DFT results

We ran rVV10 on Ba5(BO3)3F [Pnma] and found that its theoretical band gap is 3.8 eV. As measured, it has an optical gap of 5.42 eV (orthorhombic, Sr5(BO3)3F type, single crystal, 80 K, optical absorption).
We ran r2SCAN0 on RbBiGeS4 [P21/c, No. 14] and found that its theoretical least direct gap is 3.89 eV.
We ran vdW-DF3-opt2 on CrCl2 [Pnnm, No. 58] (remark: in its own antiferromagnetic order) and found that its magnetic moment is 0.0 μB per atom.
We ran LAK on hashemite (BaCrO4) and found that its elastic constant C33 is 117 GPa, its elastic constant C44 is 6.6 GPa and its elastic constant C66 is 18.6 GPa.
We ran HSEsol on LuFe2O4 [R-3m] and found that its volume is 12 Å³ per atom. Experimentally, LuFe2O4 (R-3m) has a volume of 12.34 Å³/atom (diffraction).
We ran r²SCAN on Ag7PbP3S12 [P21/c, No. 14] and found that its lattice constant a is 10.866 Å, its lattice constant b is 9.927 Å, its lattice constant c is 21.347 Å and its cell angle β is 118.97 degrees.
We ran LDA on half-Heusler TiCoSb and found that its lattice constant a is 5.765 Å. As measured, it has a = 5.882 Å (half-Heusler, MgAgAs type, ceramic, 300 K, X-ray powder diffraction with Ge standard).
We ran optB86b-vdW on defect chalcopyrite HgGa2S4 and found that its lattice constant a is 5.550 Å and its lattice constant c is 10.282 Å. As measured, it has a = 5.507, c = 10.23 Å (defect chalcopyrite, 298 K).